## yttrium palladium zinc germanide (Y₃PdZn₃Ge₂) (P31m), neutral Zn-on-Ge antisite (Zn_Ge), 54 atoms per supercell, pure elements as reference
PET-OMat-S (machine-learned potential) results
formation energy: 1.25 eV

## MnCu₂SiS₄ (I4̄2m)
PBEsol+U results
largest spin moment on one atom: 4.509 μB
measured: MnCu2SiS4 (Pmn21): ordered moment = 4.1 μB (for Mn, give or take 0.1, at 2 K, by neutron diffraction, on a powder)

## calcium yttrium selenide (CaY₅Se₆) (C2/m)
BEEF-vdW results
density of states within about 0.4 eV of the Fermi level: 0.454 states/eV per atom

## Nb-Co-Ru-Al compound Nb₄Co₃RuAl₂ (C2)
HLE17 results
calculated band gap: 0.00 eV